DFT results

Q: What does r²SCAN give for the (11-20) surface of BaAgBi in P-6m2 (7.3 Å film)?
A: The mean distance to the closest neighbouring atom is 3.010 Å, the height difference between the highest and lowest nuclei in the film is 5.279 Å and the minimum distance between any two atoms is 2.762 Å.

Task: estimate the r²SCAN result for a neutral vacancy on the Fe sublattice (V_Fe) in trigonal Ba3CaFe2O9 in P-3m1, No. 164 (calculated in a cell of 30 atoms) (remark: doubtful).
Answer: total spin magnetic moment of the cell 2 μB

Task: estimate the rVV10 result for monoclinic GeSeTe in P2_1/m, No. 11.
Answer: average DOS within approximately ±0.2 eV of the Fermi level 0.063 states/eV per atom, polycrystalline shear modulus in the Voigt-Reuss-Hill approximation 15.01 GPa, Hill-averaged Young's modulus 37.89 GPa and Poisson's ratio (Hill) 0.262

Task: estimate the rMS-RPBEl result for Bi substituting for Sb (9-fold site) in Ti2SiSb3 in P-4m2 (1 in 12) (remark: doubtful: it includes the strain energy of another functional's geometry).
Answer: substitutional energy 0.49 eV

Q: What does Hartree-Fock give for trigonal AlSiO3 in P-31m, No. 162?
A: The cell volume per atom is 10.6 Å^3/atom.

Q: What does HSE give for GeB2O3F2 in Cm?
A: The calculated band gap Eg is 6.63 eV.

Task: estimate the PET-OMAD-S (machine-learned potential) result for hexagonal Zr4AuGaN2 in P-6m2, No. 187.
Answer: second-order elastic constant C44 71.55 GPa, Poisson's ratio (Hill) 0.299, longitudinal wave velocity of the polycrystalline aggregate 5.258 km s⁻¹, polycrystalline transverse sound velocity 2.814 km s⁻¹ and θD from the mean sound velocity 372.5 K

Q: What does r2SCAN+D3(BJ) give for substitutional Cl on the Se site (Cl_Se) (site 4 of 4) in monoclinic HfZr2TaSe8 in C2/m, No. 12 (1-in-16 replacement)?
A: The lattice parameter along the a axis is 25.63 Å, the length of lattice vector b is 3.671 Å, the cell length c is 6.375 Å, the average distance from the dopant site to its 3 nearest neighbors is 2.667 Å and the lattice volume change on a per-atom basis is -0.779 %.

Q: What does HSEsol give for Sn substituting for Si (site 1 of 2) in SiO2 in P212121 (12.5% Sn)?
A: The calculated widest DOS gap near the Fermi level EF is 6.176 eV and the calculated ε(lowest unoccupied) − ε(highest occupied) is 6.176 eV.
Measurements on undoped SiO2 (phase not stated) find a band gap of 9.0 eV (300 K).

Q: What does r²SCAN give for the (010) surface of TbTaO4 in C2/c (10.9 Å film) (remark: doubtful: the cell isn't fully relaxed)?
A: The γ_surf is 1.35 J m-2.

Task: estimate the HSE result for the orthorhombic In2SnTeO8(010) surface in Cmmm, No. 65 (10.5 Å thick film).
Answer: CBM depth below vacuum 5.83 eV

Q: What does MACE-MPA-0 (machine-learned potential) give for the orthorhombic V5Cu(010) surface in Cmmm, No. 65 (6.0 Å thick film)?
A: The γ_surf is 2.56 J m-2.

Task: estimate the r²SCAN result for orthorhombic Ca3VN3 in Cmcm, No. 63.
Answer: lattice parameter along the a axis 8.490 Å, length of lattice vector b 10.33 Å and cell length c 5.053 Å
When it is measured, a = 8.544, b = 10.38, c = 5.064 Å (diffraction, on the paper's own axes).

Q: What does GGA-PBEsol give for substitutional P on the Ga site (P_Ga) in chalcopyrite copper gallium sulfide in I-42d, No. 122 (1-in-8 replacement)?
A: The calculated widest DOS gap near the Fermi level EF is 0.828 eV and the calculated ε(lowest unoccupied) − ε(highest occupied) is 0.828 eV.
In the lab, undoped CuGaS2 (chalcopyrite, I-42d) shows a band gap of 2.5 eV.

Q: What does HSE give for Zn substituting for Al in Al2C in P63/mmc (1 in 36)?
A: The substitutional energy is 1.55 eV.

Q: What does HSE give for the (100) surface of Pt5Cu4 in I4/mmm (4.0 Å film)?
A: The work function Φ is 4.92 eV.

Task: estimate the HSE result for the orthorhombic Na2AgCl3(100) surface in Immm, No. 71 (7.9 Å thick film).
Answer: CBM depth below vacuum 2.80 eV

Q: What does SevenNet-0+D3(BJ) (machine-learned potential) give for a two-dimensional (2D) nanosheet of rhombohedral SrMgBiI in R-3m, No. 166 (1L nanosheet)?
A: The ΔEf is -1.07 eV atom⁻¹.

Task: estimate the HSE result for the (100) surface of CuInGa3 in P21/m (11.9 Å film).
Answer: work function Φ 4.23 eV

Q: What does SevenNet-l3i5 (machine-learned potential) give for tetragonal CaTa2Ru3 in P4/mmm, No. 123?
A: The polycrystalline shear modulus in the Voigt-Reuss-Hill approximation is 42.14 GPa, the Hill-averaged Young's modulus is 114.6 GPa, the second-order elastic constant C11 is 223.7 GPa, the second-order elastic constant C12 is 102.9 GPa, the second-order elastic constant C13 is 102.5 GPa and the second-order elastic constant C33 is 174.9 GPa.

Q: What does r2SCAN-L give for the trigonal Zr2Ni4ZnAl(11-20) surface in P-3m1, No. 164 (10.1 Å thick film)?
A: The average DOS within approximately ±0.2 eV of the Fermi level is 0.715 states/eV per atom.

Task: estimate the SG4 result for RuH in Fm-3m.
Answer: average DOS within approximately ±0.4 eV of the Fermi level 0.588 states/eV per atom

Q: What does r²SCAN give for the tetragonal Fe7Co(100) surface in I4/mmm, No. 139 (5.9 Å thick film)?
A: The γ_surf is 2.58 J m-2.

Q: What does GGA-PBEsol give for hexagonal Y6GaAs2 in P-62m, No. 189?
A: The lowest optical phonon frequency at Γ (imaginary shown as negative) is 18.90 cm^-1.

Q: What does HSEsol+SOC give for a neutral vacancy on the Ca sublattice (V_Ca) in tetragonal Ca2LaAlN in P4/mmm, No. 123 (calculated in a cell of 30 atoms)?
A: The average DOS within approximately ±0.4 eV of the Fermi level is 0.593 states/eV per atom.

Q: What does PET-OMat-S+D3(BJ) (machine-learned potential) give for tetragonal AuCuIn2Te4 in I-4, No. 82?
A: The polycrystalline shear modulus in the Voigt-Reuss-Hill approximation is 14.70 GPa, the Hill-averaged Young's modulus is 40.09 GPa, the second-order elastic constant C11 is 60.12 GPa, the second-order elastic constant C12 is 43.39 GPa, the second-order elastic constant C13 is 43.48 GPa and the second-order elastic constant C33 is 60.70 GPa.

Q: What does AM05 give for Zr6AuBi2 in P31m?
A: The average DOS within approximately ±0.4 eV of the Fermi level is 0.762 states/eV per atom.

Q: What does optB88-vdW give for the (001) surface of CsC2N5 in C2/c (15.0 Å film)?
A: The IP is 6.75 eV.

Q: What does HSE06+D3 give for substitutional Nb on the Ta site (Nb_Ta) in monoclinic TaAt4 in C2/m, No. 12 (dopant: Nb, 12.5%)?
A: The calculated widest DOS gap near the Fermi level EF is 0.724 eV and the calculated ε(lowest unoccupied) − ε(highest occupied) is 0.724 eV.

Q: What does r2SCAN+rVV10 give for substitutional Li on the Sc site (Li_Sc) in zircon-type scandium vanadate (1-in-6 replacement)?
A: The substitutional energy is 9.99 eV.

Q: What does PET-MAD-S 1.6 (machine-learned potential) give for substitutional La on the Sr site (La_Sr) in orthorhombic SrPd2Ga5 in Immm, No. 71 (1-in-4 replacement)?
A: The substitutional energy is -0.66 eV.

Q: What does HSE give for the (100) surface of BaCaGe in Pnma (17.0 Å film) (remark: doubtful: the gap is so narrow that the bands may be crossed or inverted)?
A: The calculated band gap Eg is 0.11 eV.